We ran MVS on HfPdAgAl (space group P4$_2$/mmc) and found that its density of electronic states g(E) within roughly 0.4 eV on either side of the Fermi level is 0.369 states/eV per atom.
We ran r2SCAN on Co$_5$B$_2$ (space group C2/c) (remark: doubtful) and found that its V/N is 9.1 A^3/atom.
When 2H-YCuO$_2$ (-2.4% biaxial strain in the (10-10) plane) is calculated with LDA, the calculated smallest direct gap is 2.781 eV.
We ran rVV10 on Ti$_2$WMoSe$_8$ (space group Cm) and found that its density of electronic states g(E) within roughly 0.4 eV on either side of the Fermi level is 0.624 states/eV per atom.
When Nb$_2$Ni (space group Fmmm) is calculated with rVV10, the density of electronic states g(E) within roughly 0.2 eV on either side of the Fermi level is 0.853 states/eV per atom and the average Fermi velocity is 4.105 10⁵ m/s.
We ran EAM (force field) on Fe$_2$PtPd$_4$Ni$_5$ (space group Pm) and found that its lowest ω$_{opt}$(Γ) (< 0 if imaginary) is 54.17 1/cm.
When Y$_2$TaN$_3$O (space group Immm) is calculated with HSE06, the V/N is 13.5 A^3/atom.
When Hf$_5$C$_4$O (space group Immm) is calculated with PBEsol, the density of electronic states g(E) within roughly 0.2 eV on either side of the Fermi level is 0.188 states/eV per atom, the Voigt–Reuss–Hill shear modulus is 182.5 GPa, the Young's modulus (Voigt–Reuss–Hill average) is 437.4 GPa, the Poisson's ratio (Voigt–Reuss–Hill average) is 0.199, the longitudinal sound speed in the polycrystalline material is 6.090 km/s and the polycrystalline shear wave velocity is 3.735 km/s.
When Cu$_2$B$_2$S$_3$Se (space group P1) is calculated with HSE03, the calculated E$_g$ is 2.34 eV.
When TaSbRh$_6$ (space group P4/mmm) (-1.2% uniaxial strain along [110]) is calculated with rMS-RPBEl, the density of electronic states g(E) within roughly 0.2 eV on either side of the Fermi level is 0.540 states/eV per atom.
When NbW$_2$MoSe$_8$ (space group Imm2) is calculated with r²SCAN+D3(BJ), the heat of formation is -0.73 eV per atom.
When IAtCl$_2$ (space group P$\bar{1}$) (at 1 GPa) is calculated with HSE06+D3, the d$_{max}$ from I to its first coordination shell is 2.535 Å and the relative change in volume ΔV/V$_0$ is -12.31 %.
When V$_2$RhNi (space group P4/mmm) is calculated with PBEsol, the heat of formation is -0.25 eV per atom.
We ran PBEsol on Gd2AgZn (space group P4/mmm) (-2% biaxial strain in the (001) plane) and found that its V/N is 22.4 A^3/atom.
We ran r2SCAN on TaPt2S4Te2 (space group C2/m) and found that its V/N is 23.8 A^3/atom.
We ran AM05 on Hf2PdNi3Al2 (space group P3m1) (remark: doubtful: it includes the strain energy of another functional's geometry) and found that its heat of formation is -0.68 eV per atom.
When Ga2TeSe (space group P63mc) is calculated with rev-vdW-DF2, the calculated E$_g$ is 0.32 eV. When GaTe0.5Se0.5 (alloy, monoclinic, C2/m) is measured, the band gap is 1.8 eV (nanostructure, photoluminescence).
We ran AK13 on MgCu$_2$F$_8$ (space group I422) and found that its optical reflectance for 589 nm light is 12.47 %, its refractive index at 589 nm is 1.848, its Im(ñ) at 589 nm is 0.578, its refractive index at 193 nm is 0.756 and its Im(ñ) at 193 nm is 0.023.
We ran PBEsol+DMFT on LiVIrAl (space group F$\bar{4}$3m) (on the lattice of LiTaIrAl) and found that its largest local d moment surviving at long times in the paramagnet is 0.153 μ_B, its largest instantaneous d-electron local moment is 1.944 μ_B and its mass enhancement m*/m is 1.239.
When Zn$_2$Ge$_2$As$_3$P (space group C2) is calculated with MACE-MPA-0 (machine-learned potential), the lowest ω$_{opt}$(Γ) (< 0 if imaginary) is 75.32 1/cm.
When Cu5Si (space group C2/m) is calculated with WC, the density of electronic states g(E) within roughly 0.2 eV on either side of the Fermi level is 0.287 states/eV per atom.
We ran r2SCAN on Mg$_3$Pd$_4$In$_2$ (space group P$\bar{3}$m1) and found that its unit cell dimension a is 4.527 Å, its unit-cell parameter c is 8.617 Å, its ρ is 7.908 g/cm³ and its mean nearest-neighbour (NN) spacing is 2.741 Å.
We ran LAK on CsNa$_2$TaSe$_3$O (space group Cm) (at 2 GPa) and found that its hole eff. mass (directional harmonic avg.) is 1.172 m_e.
When La$_3$RuPb (space group Pm$\bar{3}$m) is calculated with SOGGA, the Poisson's ratio (Voigt–Reuss–Hill average) is 0.294, the longitudinal sound speed in the polycrystalline material is 3.503 km/s, the polycrystalline shear wave velocity is 1.893 km/s and the θ$_D$ from elastic constants is 200.6 K.